PBEsol gives orthorhombic Ge3Si2C3 (Fmm2) a cell volume per atom of 13.4 Å³/atom.
PET-MAD-S 1.6 (machine-learned potential) predicts that orthorhombic SnZnP14 (Pnma) (+1.5% uniaxial strain parallel to [010]) has a cell volume per atom of 21.5 Å³/atom.
optB88-vdW gives cubic Li6W (Fm-3m) (remark: doubtful: a missing or small moment may come from starting with too little spin, or none) a cell volume per atom of 18.7 Å³/atom.
r2SCAN gives Ta2Co (I4/mcm) a cell volume per atom of 15.3 Å³/atom. In the lab, Ta2Co (I4/mcm) shows a volume of 15.49 Å³/atom (diffraction).
PBEsol gives rhombohedral MgSr2AsPO8 (R3m) a cell volume per atom of 12.6 Å³/atom.
rVV10 gives C28H26N4S4 (P-1) (remark: doubtful: the cell isn't fully relaxed) a cell volume per atom of 10.1 Å³/atom. In the lab, it shows a volume of 10.55 Å³/atom (133 K, diffraction).
PBEsol predicts that Au2AgSb (P4/mmm) has a cell volume per atom of 21.0 Å³/atom.
r2SCAN+rVV10 gives monoclinic C6H10F6N2Si (P2/c) (under 2 GPa) a cell volume per atom of 8.4 Å³/atom. Measurements on C6H10F6N2Si (P2/c) at ambient pressure find a volume of 9.40 Å³/atom (100 K, diffraction).
SevenNet-0 (machine-learned potential) gives orthorhombic Sn7Ni2La3 (Cmmm) (-0.8% uniaxial strain parallel to [010]) a cell volume per atom of 25.0 Å³/atom.
MACE-MPA-0 (machine-learned potential) predicts that Zr3O (R32) has a cell volume per atom of 18.4 Å³/atom. Experiment gives Zr3O (R-3c) a volume of 17.83 Å³/atom (diffraction).
rVV10 gives NiSe2 (Pa-3) a cell volume per atom of 18.2 Å³/atom. As measured, it has a volume of 17.65 Å³/atom (diffraction).
PET-OMat-S (machine-learned potential) gives rhombohedral TaLu6O12 (R-3) (-2% equibiaxial strain in (0001)) a cell volume per atom of 12.5 Å³/atom.
PBEsol gives AlB2-type CrB2 (P6/mmm) a cell volume per atom of 7.4 Å³/atom. Measurements on it find a volume of 7.82 Å³/atom (diffraction).
PBEsol gives SrCaOsH6 (F-43m) a cell volume per atom of 11.1 Å³/atom.
rev-vdW-DF2 predicts that rhombohedral ZrBaP2 (R-3m) has a cell volume per atom of 25.0 Å³/atom.
r2SCAN+rVV10 predicts that monoclinic V2TeSe6 (C2/m) has a cell volume per atom of 23.4 Å³/atom.
MACE-MPA-0 (machine-learned potential) predicts that monoclinic RuMo5 (C2/m) has a cell volume per atom of 15.7 Å³/atom.
r2SCAN+D3(BJ) predicts that trigonal Sn4VTe10 (P-3m1) (remark: doubtful: it relaxed to a cell whose proportions differ from the given one's by over 8%) has a cell volume per atom of 31.1 Å³/atom.
HSE06 predicts that β-PbCsBr3 has a cell volume per atom of 41.3 Å³/atom. Experiment gives PbCsBr3 (Pnma) a volume of 39.66 Å³/atom (293 K, diffraction).
PBEsol gives tetragonal SnCr7 (I4/mmm) (remark: doubtful) a cell volume per atom of 12.4 Å³/atom.
r2SCAN predicts that AlTi3C2 MAX phase (-2% equibiaxial strain in (11-20)) has a cell volume per atom of 12.3 Å³/atom.
PET-OMat-S (machine-learned potential) gives β-Zn2V2O7 (C2/m) (-1.5% biaxial strain in the (001) plane) a cell volume per atom of 12.8 Å³/atom. Experiment gives unstrained Zn2V2O7 (C2/m) a volume of 12.71 Å³/atom (diffraction).
r2SCAN predicts that trigonal Zn4Cd2S5Te (P3) has a cell volume per atom of 22.7 Å³/atom.
PET-OMAD-S (machine-learned potential) gives tetragonal RhZrHf4 (P4/mmm) (+1% uniaxial strain parallel to [001]) a cell volume per atom of 20.1 Å³/atom.